tetragonal GeO₈Si₂Sn in P-4m2, tetragonal (periodic 1/1 multilayer) was studied in DFT (LDA) (remark: doubtful), where its directionally averaged hole effective mass (harmonic mean) equals 2.268 m₀.
monoclinic Mo₄SeTe₇ in Pm, monoclinic was studied in GLLB-SC, where its directionally averaged hole effective mass (harmonic mean) equals 2.190 m₀.
Within DFT-PBEsol, tetragonal BiNaTe₂ in I4₁/amd, tetragonal (remark: doubtful) is found to have a directionally averaged hole effective mass (harmonic mean) of 0.665 m₀.
Within DFT-PBEsol, Zn2SeS in P3m1 (4 + 4 superlattice) is found to have a directionally averaged hole effective mass (harmonic mean) of 0.352 m₀.
Within DFT-PBE, orthorhombic HfO₄Si in Cmmm, orthorhombic is found to have a directionally averaged hole effective mass (harmonic mean) of 1.743 m₀.
trigonal As₄BaCd₄Sr in P-3m1, trigonal (periodic 1/1 multilayer) was studied in DFT (r2SCAN), where its directionally averaged hole effective mass (harmonic mean) equals 0.131 m₀.
Within DFT (LDA), monoclinic GeSeSnTe in Pm, monoclinic is found to have a directionally averaged hole effective mass (harmonic mean) of 0.351 m₀.
Within optB88-vdW, 2H-Se₂W is found to have a directionally averaged hole effective mass (harmonic mean) of 0.898 m₀. As measured, Se2W (1H monolayer, P63/mmc) has a hole mass of 0.42 m_e (monolayer, doped, scanning SET compressibility).
Within PW91, cubic SrTiO3 in Pm-3m (remark: doubtful) is found to have a directionally averaged hole effective mass (harmonic mean) of 1.159 m₀.
monoclinic Ge₂STe in Cm, monoclinic was studied in LAK (remark: doubtful), where its directionally averaged hole effective mass (harmonic mean) equals 0.056 m₀.
Within PBE+D3(BJ), Zn2PI in P3m1 is found to have a directionally averaged hole effective mass (harmonic mean) of 0.248 m₀.
Within DFT (LDA), orthorhombic Al₄As₄GaInP₂ in Pmm2, orthorhombic (periodic 1/1 multilayer) is found to have a directionally averaged hole effective mass (harmonic mean) of 0.199 m₀.